According to r2SCANh, Tl2Hg3Te4 (space group C2/c) has a volume of 34 Å³ per atom. In experiments on it, the volume is 31.42 Å³/atom (293 K, diffraction).
According to LDA, indium(III) bromide (space group C2/m) has a volume of 29 Å³ per atom. When InBr3 (C2/m) is measured, the volume is 30.33 Å³/atom (diffraction).
At the PBEsol level, hexagonal perovskite Ba5Nb4O15 shows a volume of 14 Å³ per atom. In experiments on Ba5Nb4O15 (P-3m1), the volume is 14.28 Å³/atom (298 K, diffraction).
According to PBE, rock-salt BaSe (space group Fm-3m) has a volume of 37 Å³ per atom. When it is measured, the volume is 35.94 Å³/atom (diffraction).